{"formula": "ordered Sc0.4In0.4Al0.2N", "sg": "C2/m", "case": "+1.5% axial strain in the [010] direction", "xc": "DFT (PBE)", "theoretical band gap [eV]": 1.55}
{"formula": "cubic BaSnO3", "sg": "Pm-3m", "case": "P4mm symmetry prior to optimization", "xc": "GW (G0W0@PBE)", "theoretical band gap [eV]": 2.08, "experiment": "band gap 3.1 eV (perovskite)"}
{"formula": "CuBr", "sg": "Pa-3", "xc": "DFT (PBEsol)", "remark": "doubtful: the gap is so narrow that the bands may be crossed or inverted", "theoretical band gap [eV]": 0.12, "experiment": "CuBr (zincblende, F-43m): band gap 3.1 eV (low-temperature data where available)"}
{"formula": "Si-III", "case": "+3% biaxial strain parallel to (001)", "xc": "DFT (PBE)", "theoretical band gap [eV]": 0.00, "experiment": "unstrained Si (Ia-3): band gap 0.03 eV (far-infrared transmission)"}
{"formula": "ordered ScAl1.5In1.5O6", "sg": "R3", "xc": "RPBE", "theoretical band gap [eV]": 3.27}
{"formula": "ZnSnF6", "sg": "Pm", "case": "-4.5% biaxial strain parallel to (100)", "xc": "PBE0@PBE", "theoretical band gap [eV]": 4.95}
{"formula": "SrHfO3", "sg": "Imma", "case": "+0.5% axial strain in the [100] direction", "xc": "AM05", "theoretical band gap [eV]": 3.92, "experiment": "unstrained SrHfO3 (cubic perovskite, Pm-3m): band gap 6.1 eV"}
{"formula": "HfSi3O8", "sg": "C2/m", "case": "on the lattice of GeSi3O8", "xc": "PBE0", "theoretical band gap [eV]": 6.25}
{"formula": "wurtzite InP", "sg": "P63mc", "case": "at 0.5 GPa", "xc": "GW (G0W0@PBE)", "theoretical band gap [eV]": 1.12, "experiment": "InP (P63mc): band gap 1.42 eV (nanostructure, 300 K, photoluminescence)"}
{"formula": "Ta4WVC6", "sg": "P3m1", "case": "-3.6% biaxial strain parallel to (0001)", "xc": "DFT (PBEsol)", "theoretical band gap [eV]": 0.00}
{"formula": "MgAlPO5", "sg": "P21/c", "xc": "DFT (PBEsol)", "theoretical band gap [eV]": 5.08}
{"formula": "ZrSnS4", "sg": "P-3m1", "xc": "HSE06 hybrid DFT", "theoretical band gap [eV]": 1.76}
{"formula": "Ti2Si3C5", "sg": "R3m", "case": "at the lattice parameters of Zr2Si3C5", "xc": "r2SCAN meta-GGA", "theoretical band gap [eV]": 0.97}
{"formula": "ordered Cd0.5Zn0.5O", "sg": "P3m1", "xc": "HSE06 hybrid DFT", "theoretical band gap [eV]": 1.50}
{"formula": "bridgmanite (MgSiO3)", "case": "+1.5% axial strain in the [100] direction", "xc": "HSE06@PBE", "theoretical band gap [eV]": 7.61, "experiment": "unstrained MgSiO3 (enstatite, Pbca): band gap 8.8 eV (300 K, normal-incidence specular reflectance)"}
{"formula": "Ag3AsS3", "sg": "R3c", "case": "-3% axial strain in the [0001] direction", "xc": "HSE06@PBE", "theoretical band gap [eV]": 1.72, "experiment": "unstrained Ag3AsS3 (R3c): band gap 2.0 eV (approximate)"}
{"formula": "SnSSe", "sg": "P63mc", "case": "biaxially strained by +1.5% in the (0001) plane, cell otherwise fixed", "xc": "r2SCAN+D3(BJ)", "theoretical band gap [eV]": 0.87, "experiment": "SnSSe (alloy, P-3m1): band gap 1.59 eV (nanostructure, diffuse reflectance)"}
{"formula": "cubic GeS", "sg": "Fm-3m", "case": "at p = 2 GPa", "xc": "DFT-LDA", "theoretical band gap [eV]": 0.00, "experiment": "GeS (Pnma) at ambient pressure: band gap 1.59 eV (single crystal, room-temperature absorption)"}
{"formula": "zinc blende GaP", "xc": "PBE0", "theoretical band gap [eV]": 3.09, "experiment": "band gap 2.26 eV (300 K)"}
{"formula": "CdPtH6", "sg": "R-3", "case": "at 6 GPa", "xc": "HSE06@PBE", "theoretical band gap [eV]": 2.09}
{"formula": "Hf2ZrSe6", "case": "2D slab, isotropic in-plane strain of +3%", "xc": "DFT (PBE)", "theoretical band gap [eV]": 0.80}
{"formula": "MoGeSi", "sg": "P4/mmm", "xc": "MS2", "theoretical band gap [eV]": 0.00}
{"formula": "IrNiSi4", "sg": "R-3m", "xc": "DFT (PBE)", "theoretical band gap [eV]": 0.00}
{"formula": "ordered Ge0.125Si0.875", "sg": "R3m", "case": "+0.8% biaxial strain parallel to (0001)", "xc": "GFN1-xTB (tight binding)", "theoretical band gap [eV]": 0.30}